DFT results

orthorhombic MgNb2O6 (Amm2, no. 38)
functional: r²SCAN+D3(BJ)
formation energy: -2.77 eV atom⁻¹
experiment: MgNb2O6 (Pbcn): formation enthalpy = -2576 kJ/mol (powder, DSC heat of reaction of MgO with Nb2O5)

MgZnSi2As4 (I-4)
functional: DFT-r2SCAN
formation energy: -0.34 eV atom⁻¹

tetragonal BaCuGe3 (I4mm, no. 107)
functional: DFT (LDA)
remark: doubtful: it includes the strain energy of another functional's geometry
formation energy: -0.43 eV atom⁻¹

rhombohedral Ge4Si3Zr (R3m, no. 160)
functional: DFT-r2SCAN
formation energy: 0.12 eV atom⁻¹

orthorhombic AlAu4Hf (Cmmm, no. 65)
functional: DFT-HSE06
formation energy: -0.50 eV atom⁻¹

Fe2Ga2Ge (P-3m1)
functional: TM
remark: not the ground state
formation energy: -0.16 eV atom⁻¹

tetragonal CsN2Ta (I-42d, no. 122)
functional: DFT (LDA)
remark: doubtful: it includes the strain energy of another functional's geometry
formation energy: -1.17 eV atom⁻¹

tetragonal O8ScV2Y (I-4m2, no. 119)
functional: DFT (LDA)
remark: doubtful: it includes the strain energy of another functional's geometry
formation energy: -3.27 eV atom⁻¹

Heusler Au2InTi
functional: PET-OMAD-S (machine-learned potential)
formation energy: -0.33 eV atom⁻¹

cubic GeMg3O (Pm-3m, no. 221)
functional: DFT-HSE06
formation energy: -1.12 eV atom⁻¹

LaNi2Ga5 (Immm)
functional: BLYP
formation energy: -0.41 eV atom⁻¹

monoclinic Al2GaInP2Sb2 (Pm, no. 6)
functional: DFT-HSE06
formation energy: -0.36 eV atom⁻¹

Y2PdTe (R-3m)
functional: DFT-HSE06
formation energy: -1.24 eV atom⁻¹

rhombohedral BrH2Lu (R-3m, no. 166)
functional: r²SCAN+D3(BJ)
formation energy: -1.29 eV atom⁻¹

alpha-IrV
functional: DFT-PBEsol
formation energy: -0.53 eV atom⁻¹

monoclinic Ag4O4PbSr (C2, no. 5)
functional: DFT-r2SCAN
formation energy: -0.96 eV atom⁻¹

La7YSe12 (C2)
functional: DFT-r2SCAN
formation energy: -2.26 eV atom⁻¹

trigonal BeHgTe3Zn (P3m1, no. 156)
functional: PET-MAD-S 1.6 (machine-learned potential)
formation energy: -0.37 eV atom⁻¹

monoclinic GeS4Sr2 (P21/m, no. 11)
functional: SevenNet-l3i5 (machine-learned potential)
formation energy: -1.41 eV atom⁻¹

rhombohedral Pb3S2Se2Zn (R3m, no. 160)
functional: DFT-r2SCAN
formation energy: -0.62 eV atom⁻¹

hexagonal GaNaSn (P63/mmc, no. 194)
functional: DFT-r2SCAN
formation energy: -0.17 eV atom⁻¹

orthorhombic HgPbSe4Sn2 (Pmmm, no. 47)
functional: r²SCAN+rVV10
remark: doubtful: it includes the strain energy of another functional's geometry
formation energy: -0.41 eV atom⁻¹

triclinic Cs2SSb2SeTe2 (P1, no. 1)
functional: DFT-r2SCAN
formation energy: -0.73 eV atom⁻¹

TiV3Ru4 (P4/mmm)
functional: MACE-MPA-0 (machine-learned potential)
formation energy: -0.37 eV atom⁻¹